First-principles data

| formula | space group | system | functional | remark | result | measured |
|---|---|---|---|---|---|---|
| D019 Fe3Ga | P6_3/mmc, No. 194 | (10-10) plane strained biaxially by -1.6% | MS-B86bl | - | total magnetic moment per atom 1.70 μB/atom | - |
| CsRbCu2BrCl3 | Cm | - | PBEsol+U | - | computed bandgap 2.70 eV | - |
| CaAl2As2 | R-3m | - | HSE06 | - | computed bandgap 0.77 eV | - |
| Na4Cu2PSb | Amm2 | - | r2SCAN+SOC | - | computed bandgap 0.77 eV | - |
| tetragonal MoSbBi | I4/mmm, No. 139 | at p = 1 GPa | rVV10 | - | change in cell volume -2.035 % | - |
| tetragonal AuAlTe2 | I-42d, No. 122 | constrained to the AuGaTe2 lattice | r2SCAN | without LO-TO splitting | highest Γ-point phonon frequency 310 1/cm | - |
| HgAlSI | P3m1 | - | DD-RSH-CAM | - | computed smallest valence-to-conduction band gap at the same k-point 2.089 eV | - |
| tetragonal SrLaNb2O6 | I-42m, No. 121 | - | PBEsol | - | ΔH_f -2.90 eV/atom | - |
| TiIrRhSn | I-4m2 | - | HISS | doubtful: the average over energy may be far from the value at the Fermi level itself, and can even change the other way | DOS within ~0.2 eV of E_F 0.075 states/eV per atom | - |
| A15 V3Si | Pm-3n | -3% uniaxial strain along [110], other dimensions held | r2SCAN | - | DOS within ~0.2 eV of E_F 1.318 states/eV per atom; elastic strain energy 8.769 meV atom⁻¹; uniaxial normal stress (compression negative) -8.576 GPa | - |
| rhombohedral PbMgSeTe | R3m, No. 160 | - | PBEsol+SOC | - | atomic volume 26.9 Å^3/atom | - |
| orthorhombic Ta2NbMoS8 | Pmm2, No. 25 | - | r2SCAN+rVV10 | - | ΔH_f -1.22 eV/atom | - |
| tetragonal Ta8Ag | I4/mmm, No. 139 | - | r2SCAN | - | mass density 15.99 g/cm³; nearest-neighbor distance averaged over all atoms 2.835 Å; lattice parameter a 9.696 Å; unit-cell parameter c 3.437 Å; mean distance between the silver site and the 14 closest atoms 3.062 Å | - |
| monoclinic CaIn2Bi | C2/m, No. 12 | - | PBEsol | - | atomic volume 27.0 Å^3/atom | - |
| orthorhombic ZrRhPdCu | Pmmm, No. 47 | - | PET-OMAD-S (machine-learned potential) | - | bulk elastic modulus 178 GPa | - |
| trigonal HfSeTe | P3m1, No. 156 | (0001) plane strained biaxially by +1% | SCAN+rVV10 | - | atomic volume 28.2 Å^3/atom | - |
| tetragonal HgZn4STe4 | I-4, No. 82 | - | PBEsol | - | conduction-band effective mass 0.07 m0 | - |
| monoclinic FeHCl6 | C2/m, No. 12 | at p = 2 GPa | v2-sregTM | - | total magnetic moment per atom 0.00 μB/atom | - |
| rhombohedral CuGaW2O6 | R3, No. 146 | biaxially strained by +1.6% in the (0001) plane, cell otherwise fixed | HISS | - | computed bandgap 0.00 eV | - |
| orthorhombic Hf3CO2 | Immm, No. 71 | (001) plane strained biaxially by +1% | CHGNet 0.3.0 (machine-learned potential) | - | lowest zone-center optical phonon frequency (negative if imaginary) -133.1 1/cm | - |
| orthorhombic Mg2CdHgS2Se2 | Pmm2, No. 25 | (010) plane strained biaxially by +3% | r2SCAN | - | elastic strain energy 12.32 meV atom⁻¹; mean in-plane normal stress in the tension-positive convention 2.551 GPa | - |
| tetragonal BiCuOS | P4/nmm, No. 129 | - | HSE06 | - | computed bandgap 1.43 eV | band gap 1.1 eV (tetragonal ZrCuSiAs type, powder, 300 K, UV-Vis diffuse reflectance) |
| tetragonal PbSnSe2 | P4/nmm, No. 129 | - | r2SCAN | - | atomic volume 28.5 Å^3/atom | - |
| cubic Ag3PoF | Pm-3m, No. 221 | - | LDA | - | atomic volume 19.1 Å^3/atom | - |
| triclinic AgCuZnSiTe2Se2 | P1, No. 1 | - | r2SCAN+D4 | - | energy of mixing ΔE_mix (reference states: AgCuZnSiSe4 and AgCuZnSiTe4, both in space group I-4) 12.14 meV atom⁻¹ | - |
| rhombohedral YNb3Al8 | R3m, No. 160 | - | r2SCAN | - | ΔH_f -0.38 eV/atom | - |
| trigonal Sr3NbSn2O9 | P-3m1, No. 164 | - | MACE-MPA-0 (machine-learned potential) | - | atomic volume 13.9 Å^3/atom | - |
| tetragonal V3Ta2TiC6 | P4mm, No. 99 | - | PBEsol+DMFT | - | highest long-lived on-site d-electron moment in the paramagnetic (PM) phase 0.207 μB; max. instantaneous d moment 1.759 μB; quasiparticle mass enhancement 1.184 | - |
| tetragonal LuY3Ag2 | P4/mmm, No. 123 | - | HSE06 | doubtful: it includes the strain energy of another functional's geometry | ΔH_f -0.20 eV/atom | - |
| WTeCl4 | P-1 | - | PET-OMAD-S+D3(BJ) (machine-learned potential) | - | bulk elastic modulus 19 GPa | - |
| Ti4RhPd | P4/mmm | -1% biaxial strain in the (001) plane | r2SCAN | - | lattice parameter a 3.033 Å; unit-cell parameter c 10.10 Å; mass density 7.165 g/cm³; nearest-neighbor distance averaged over all atoms 2.703 Å; shortest Pd–neighbor distance in the first coordination shell 2.731 Å; first-shell Pd bond distance (max.) 3.449 Å | - |
| tetragonal AgHg2InSe4 | I-42m, No. 121 | - | r2SCAN | - | lattice parameter a 6.167 Å; unit-cell parameter c 12.12 Å; mass density 6.771 g/cm³; nearest-neighbor distance averaged over all atoms 2.634 Å; shortest Ag–neighbor distance in the first coordination shell 2.647 Å; first-shell Ag bond distance (max.) 2.647 Å | - |